Computed values

According to optB88-vdW, Fe7Pt (space group Cmmm) (on the lattice of Fe7Co) has a computed band gap of 0.00 eV.
According to HSEsol, ordered Ge₀.₇₅Si₀.₂₅ (space group P-4m2) (-3% biaxial strain in the (100) plane, other dimensions held) (remark: doubtful: the step to a band edge, which was taken from another method's bands, may not hold here) has a computed band gap of 0.59 eV.
At the MACE-MPA-0 (machine-learned potential) level, cubic perovskite SnPbO₃ shows a bulk modulus of 148 GPa.
At the DFT-PBEsol level, InGaB₂N₄ (space group P4/mmm) shows a density of 6.018 g/cm³, a mean distance to the nearest neighbour of 1.827 Å, a lattice constant a of 2.968 Å, a lattice constant c of 8.213 Å and a mean distance from the B site to its 6 nearest neighbours of 2.093 Å.
At the DFT-PBEsol level, Zr₂Hf₅C₇ (space group C2/m) (-1% biaxial strain in the (100) plane) shows a volume of 12.2 Å³/atom.
At the PET-OMat-S (machine-learned potential) level, Si8C5Ge3 (space group Cm) (+2.4% uniaxial strain along [001], other dimensions held) shows an energy relative to the unstrained cell of 6.110 meV/atom and a uniaxial stress, positive in tension of 5.682 GPa.
At the vdW-DF-cx level, Ga₂B₂N₃P (space group Pmm2) (at 6 GPa) shows a density of states within about 0.2 eV of the Fermi level of 0.187 states/eV per atom.
According to DFT-r2SCAN, Al₈C₃Ge₃ (space group C2/m) has a density of states within about 0.4 eV of the Fermi level of 0.194 states/eV per atom.
At the DFT-PBE level, L12 Ni₃Si (remark: without LO-TO splitting) shows a highest zone-center phonon of 319 cm-1.
According to DFT (LDA), Ti₂WHfO₈ (space group C222) (remark: doubtful: it includes the strain energy of another functional's geometry) has a formation energy of -3.17 eV/atom.
According to DFT-r2SCAN, a sheet of PbSb2Te4 has an electron affinity of 4.17 eV.
At the PET-OMat-S+D3(BJ) (machine-learned potential) level, ZnHgSTe (space group Pmm2) shows a volume of 26.8 Å³/atom.
At the DFT-PBE level, rhombohedral Bi (space group R-3m) (+4.5% shear strain between [0001] and [11-20]) shows a computed band gap of 0.00 eV. Experiment gives unstrained Bi (R-3m) a smallest direct gap of 0.01 eV (0 K, L-point gap of a semimetal, indirect band overlap).
At the DFT-PBEsol level, SrZnSeTe (space group R3m) (on the lattice of CdZnSeTe) shows a mean distance to the nearest neighbour of 2.718 Å and a mean distance from the Sr site to its 6 nearest neighbours of 3.001 Å.
According to r²SCANh, ScSi₂TaO₈ (space group I-4m2) has a computed smallest direct gap of 5.354 eV.
At the r²SCAN+rVV10 level, HfSSe (space group P3m1) (+4.5% shear strain between [0001] and [1-100]) shows a computed band gap of 0.98 eV.
At the EAM (force field) level, CuNi₆Co (space group P4/mmm) shows a lowest optical phonon at the zone centre (negative if imaginary) of 150.3 cm⁻¹.
At the PBE+U level, BiCrO3 (space group R32) shows a hole mass (harmonic mean over directions) of 1.070 m_e and a largest spin moment on one atom of 2.948 μB. In the lab, BiCrO3 (monoclinic distorted perovskite, C2/c) shows an ordered moment of 2.55 μB (powder, for Cr, neutron diffraction).
At the MACE-MPA-0 (machine-learned potential) level, TiMoRu2 (space group P4/mmm) shows a shear modulus (Hill average) of 105.0 GPa, a Young's modulus (Hill average) of 277.8 GPa, an elastic constant C11 of 395.5 GPa, an elastic constant C12 of 146.1 GPa, an elastic constant C13 of 211.2 GPa and an elastic constant C33 of 438.2 GPa.
At the DFT-r2SCAN level, Ag2VO3F (space group C2/c) shows a largest spin moment on one atom of 0.000 μB.
At the SevenNet-0 (machine-learned potential) level, ordered Mg₀.₇₅Zn₀.₂₅O (space group Pm-3m) shows a formation energy of -2.39 eV/atom.
At the DFT-PBE level, HfTi3O8 (space group P2/m) (-2.4% biaxial strain in the (001) plane) shows a longest distance from Ti to its first shell of neighbours of 1.996 Å and a strain normal to the (001) plane of 2.868 %.
According to DFT-PBEsol, RhAl2 (space group Fm-3m) has a density of states within about 0.2 eV of the Fermi level of 0.476 states/eV per atom and a mean Fermi velocity of 8.069 10⁵ m/s.
According to SCAN, Hf₂PbBaO₆ (space group Pmm2) (+0.8% uniaxial strain along [001]) has an energy relative to the unstrained cell of 0.569 meV/atom and a uniaxial stress, positive in tension of 1.611 GPa.
According to HSEsol, ScLuY₂O₆ (space group R3) (R3 order with 23% unlike pairs) has a computed band gap of 6.04 eV.
At the GFN1-xTB (tight binding) level, TaSi₅C₆ (space group P3m1) (-1.6% biaxial strain in the (11-20) plane) shows a volume of 11.5 Å³/atom.
According to DFT (LDA), Cr₂Ba₃O₈ (space group R-3m) (remark: doubtful: it includes the strain energy of another functional's geometry) has a formation energy of -2.78 eV/atom.
At the SevenNet-0+D3(BJ) (machine-learned potential) level, ordered MgS₀.₈Se₀.₂ (space group Imm2) shows a formation energy of -1.44 eV/atom.
At the rSCAN level, an ultrathin sheet of SnSb₂S₂Te₂ (+2% biaxial strain in its plane) (remark: doubtful) shows an ionization potential of 5.43 eV.
At the DFT-PBE level, Ta₂Si₃C₅ (space group R3m) (remark: doubtful: it includes the strain energy of another functional's geometry) shows a formation energy of -0.06 eV/atom.
At the DFT (LDA) level, Ga₂ZnTi (space group P4/mmm) (+0.5% uniaxial strain along [001]) shows a density of states within about 0.2 eV of the Fermi level of 0.308 states/eV per atom and a mean Fermi velocity of 6.312 10⁵ m/s.
According to DFT (LDA), CrO₃ (space group Ama2) (+3% uniaxial strain along [100], other dimensions held) (remark: doubtful) has an electron effective mass of 4.44 m_e.